Simulation summary

hafnium silicon telluride (HfSiTe) in P4/nmm was studied in r2SCAN, where its formation energy equals -0.79 eV/atom. OTi₃Zn in Cmcm was studied in r2SCAN, where its formation energy equals -1.31 eV/atom. hexagonal GaInO₃ in P6₃/mmc was studied in a model fitted to full electron-phonon transport (PBEsol, on bands fitted to HSE06's), where its optimized power factor S²σ for electron doping (directional mean, model calibrated on full matrix elements) equals 4.4 μW/(cm K²). Within r2SCAN, B₆LiSi₁₁ in Pmna is found to have a shear modulus of 78 GPa and a Young's modulus of 189 GPa. Within HSE06, LuTiTaO6 in Pna21 is found to have a mean atomic volume of 11.4 Å³/atom. Within r2SCAN+U, the (010) surface of BFO (BiFeO₃) in Pna2₁ is found to have a surface energy σ of 0.95 J/m^2. B₂BaRu₂ in I4/mmm was studied in PBEsol, where its logarithmically averaged phonon energy ħω_log equals 16.3 meV, its clean-limit London penetration depth equals 110 nm, its clean-limit coherence length equals 53 nm, its superconducting gap anisotropy on the Fermi surface equals 58 % and its λep⟨(ħω)²⟩ equals 504 meV². Within r2SCAN, the Cu₄Zr₅(114) surface in I4/mmm is found to have a surface energy σ of 1.85 J/m^2. Ba₃Ga₂Ge₄ in Cmcm was studied in r2SCAN, where its shear modulus equals 36 GPa and its Young's modulus equals 85 GPa. ordered Ga₀.₅Al₀.₅N in Pmn2₁ was studied in r2SCAN+rVV10, where its decomposition energy ΔEd (compound minus competing phases) equals 16 meV/atom and its energy of cohesion equals 5.27 eV/atom. Cu₂SiTe₃ in Cc (temperature: 600, bands: hse06, carriers: electrons, doping: 19) was studied in AMSET without the carriers' screening of phonons (r2SCAN's bands fitted to HSE06's, with spin-orbit coupling), where its ratio of POP to total scattering rate for electrons in the pristine crystal at T = 600 K equals 58 %, its intrinsic electron–polar-phonon scattering rate at 600 K equals 18.2 per ps and its Seebeck coefficient calculated with AMSET at 600 K and an electron concentration of 10¹⁹ cm⁻³ equals -334 uV/K. Cs₂F₆HgPd in Fm3̄m was studied in r2SCAN, where its B0 equals 66 GPa. HfO₃Rb₂ in Cmcm was studied in HSE06+D3, where its mean atomic volume equals 18.6 Å³/atom. Within r2SCAN, O₂S₂Sc₃ in C2/m is found to have a mass density of 3.45 g/cm^3, a decomposition energy ΔEd (compound minus competing phases) of 64 meV/atom, an energy of cohesion of 6.30 eV/atom and a N(EF) of 0.40 per eV per atom. BPd₂ in Pnnm was studied in r2SCAN, where its 300 K resistivity of 8-nm-wide square nanowires from r2SCAN, corrected for spin-orbit interaction where applicable equals 18.0 μΩ-cm, its Drude momentum relaxation time of electrons at 300 K in r2SCAN, with any spin-orbit coupling correction included equals 12.8 fs, its phonon-limited resistivity at 77 K from the Ziman formula (r2SCAN, including any spin-orbit correction) equals 2.11 μΩ-cm, its plasma energy ħω_p calculated with r2SCAN, including any SOC shift equals 5.84 eV, its temperature coefficient of the phonon-limited resistivity at 300 K (r2SCAN, with any spin-orbit correction) equals 0.369 % per K and its ρ_max/ρ_min over crystal directions equals 2.96. Within r2SCAN, Al₄Pt in C2/m is found to have a mass density of 5.97 g/cm^3, a decomposition energy ΔEd (compound minus competing phases) of 12 meV/atom, an energy of cohesion of 4.58 eV/atom and a N(EF) of 0.10 per eV per atom. Within r2SCAN, N₈Sn₃TaZn₄ in Cm is found to have a B0 of 144 GPa. Within r2SCAN, CaPbS₂ in I4₁/amd is found to have a shear modulus of 35 GPa and a Young's modulus of 87 GPa. Within HSE06, germanium oxide (GeO₂) in C2/m is found to have a mean atomic volume of 9.5 Å³/atom. In the lab, GeO2 (P42/mnm) shows a volume of 9.20 Å³/atom (diffraction). lutetium(III) oxide (Lu₂O₃) in Ia3̄ was studied in r2SCAN, where its mass density equals 9.51 g/cm^3 and its energy of cohesion equals 7.30 eV/atom. As measured, it has a density of 9.41 g/cm³ (cubic, 298 K). GeLu₃Se₂ in Immm was studied in r2SCAN+rVV10, where its mass density equals 9.23 g/cm^3, its decomposition energy ΔEd (compound minus competing phases) equals -24 meV/atom, its energy of cohesion equals 5.53 eV/atom and its N(EF) equals 0.24 per eV per atom. Within Boltzmann equation in the hybrid HSE06, Al₄C₄Hf in P6₃mc (temperature: 300) is found to have a mean phonon thermal conductivity at 300 K from Boltzmann transport with the HSE06 hybrid functional of 19.29 W m⁻¹ K⁻¹, a κL along the lowest-κ direction at 300 K (HSE06, BTE) of 8.65 W m⁻¹ K⁻¹, a κL,max/κL,min at 300 K (HSE06, BTE) of 2.85, an average fractional linewidth Γ/ω at T = 300 K from the HSE06 phonon BTE of 1.02 % and a HSE06 BTE fraction of phonon thermal conductivity arising from intermode tunneling at 300 K of 1.17 %. the HfO₉Si₃Tl₂(101̄0) surface in P6₃/m was studied in r2SCAN, where its surface energy σ equals 0.84 J/m^2. LaNaP₄PbS₁₂Sn in P1 was studied in SCAN, where its theoretical energy band gap equals 2.56 eV.